Computed values

Crystal	Space group	System	Method	Remark	Result	lab value
TiHfPb2O6	P4/mmm	-	PBE	-	V/N 13.5 Å^3/atom	-
TaBaO3	Pm-3m	+1% biaxial strain in the (111) plane	LDA	-	V/N 13.4 Å^3/atom	-
gamma-GeTe	Pnma	-	rev-vdW-DF2	-	calculated density 6.151 g/cm3; mean nearest-neighbour (NN) spacing 2.906 Å; lattice parameter a 11.99 Å; b 4.227 Å; unit-cell parameter c 4.265 Å; mean distance between the tellurium site and the 3 closest atoms 2.918 Å	GeTe (R3m): density 6.14 g/cm³
CdZnSSe	P3m1	-0.8% uniaxial strain along [0001]	r2SCAN	-	lowest zone-center optical phonon frequency (negative if imaginary) 45.04 cm-1	-
CoMnNa2As2	P-4m2	-	PBEsol	doubtful	lattice parameter a 3.887 Å; unit-cell parameter c 6.988 Å; calculated density 4.870 g/cm3; mean nearest-neighbour (NN) spacing 2.566 Å; d_min(Mn–first shell) 2.371 Å; distance from manganese to the furthest atom in its first coordination sphere 2.371 Å	-
Ga2SbBi	P4mm	-	PBE+D3(BJ)	-	calculated density 7.843 g/cm3; mean nearest-neighbour (NN) spacing 2.872 Å; lattice parameter a 4.606 Å; unit-cell parameter c 4.693 Å; mean distance between the gallium site and the 12 closest atoms 3.296 Å	-
TiSTe	P-6m2	-	optB86b-vdW	-	net magnetic moment μ 0.04 μB per atom	-
Sn4AgAu2Cu	P2/m	-	PBE	-	V/N 22.6 Å^3/atom	-
ScAlO3	C2/m	-	RPBE	-	hole conductivity effective mass (directional harmonic mean) 2.362 m₀	-
Fe9CoPtPd	Pm	-1.6% uniaxial strain along [001]	EAM (force field)	-	V/N 11.7 Å^3/atom	-
AlGa7P3As5	Cm	-1.6% biaxial strain in the (001) plane	PET-OMAD-S+D3(BJ) (machine-learned potential)	-	E_strained − E_unstrained 4.285 meV atom⁻¹; mean biaxial stress (tension positive) -2.094 GPa	-
W3NbC2N2	Pmm2	-	PET-MAD-S 1.6 (machine-learned potential)	-	bulk modulus B0 299 GPa	-
ordered Ge0.125Si0.875C	P3m1	-	r2SCAN	-	lattice parameter a 3.096 Å; unit-cell parameter c 20.28 Å; calculated density 3.603 g/cm3; mean nearest-neighbour (NN) spacing 1.891 Å; d_min(Ge–first shell) 1.923 Å; distance from germanium to the furthest atom in its first coordination sphere 1.992 Å	-
ordered Hf0.5Zr0.5	Cm	-	PET-MAD-S 1.6 (machine-learned potential)	-	Voigt–Reuss–Hill shear modulus 41.63 GPa; Hill Young's modulus EH 107.4 GPa	-
NbTiSi4	F222	-	PBEsol	-	V/N 14.1 Å^3/atom	-
AuSe3	P4/mmm	-	r2SCAN+D3(BJ)	doubtful: it includes the strain energy of another functional's geometry	formation enthalpy 0.13 eV atom⁻¹	-
Be2TiGeO6	R3	-	PBE	-	lowest zone-center optical phonon frequency (negative if imaginary) 107.2 cm-1; average high-frequency dielectric constant 4.300	-
BaSrHf2O6	P4/mmm	+2% biaxial strain in the (001) plane	PET-OMat-S+D3(BJ) (machine-learned potential)	-	V/N 14.7 Å^3/atom	-
ordered GeS0.5Se0.5	Pmn21	at 4.5 GPa	PBE0@PBE	-	calculated lowest direct bandgap 2.111 eV	GeS0.5Se0.5 (alloy, Pnma) at ambient pressure: smallest direct gap 1.38 eV (polarised absorption and photoreflectance)
GeSb2S2Te2	I-4m2	-	r2SCAN	-	V/N 28.2 Å^3/atom	-
ordered In0.25Ga0.75Te	P3m1	-	PBE+D3	-	V/N 32.2 Å^3/atom	-
MgOsYLa	F-43m	-	PET-MAD-S 1.6 (machine-learned potential)	-	formation enthalpy -0.05 eV atom⁻¹	-
ordered Hf0.5Zr0.5O2	Cmmm	-1.6% uniaxial strain along [001]	PBEsol	-	V/N 12.5 Å^3/atom	-
Sn2Ru2Ho	I4/mmm	-	PET-OMat-S (machine-learned potential)	-	bulk modulus B0 109 GPa	-